According to PBE+D3(BJ), TaTe₂ (R3̄m, no. 166) (+1.5% axial strain in the [112̄0] direction) has a volume of 26.1 Å³ per atom. In the lab, unstrained TaTe2 (C2/m) shows a volume of 26.32 Å³/atom (diffraction).

According to r2SCAN, NiLiF₃ (Pm3̄m, no. 221) (remark: doubtful) has a volume of 11.5 Å³ per atom.

According to PBE, Ti₂SiGe₃ (C2, no. 5) has a volume of 15.8 Å³ per atom.

According to PBE, Bi₅Sb₃ (R3m, no. 160) (+1.6% axial strain in the [112̄0] direction) has a volume of 35.4 Å³ per atom.